Computed values

CoNiCu (I4mm, no. 107) (-2% isotropic strain within the (100) plane) was studied in PET-OMat-S (machine-learned potential), where its mean atomic volume equals 11 Å³/atom. Within PET-OMat-S (machine-learned potential), Cs2PbCl3I3 (R3m, no. 160) is found to have a mean atomic volume of 44 Å³/atom. Within DFT (PBE), shandite-type Ni3Sn2S2 is found to have a mean atomic volume of 17 Å³/atom. As measured, it has a volume of 16.25 Å³/atom (diffraction). CoNiAl2 (Fm-3m, no. 225) was studied in EAM (force field), where its mean atomic volume equals 13 Å³/atom.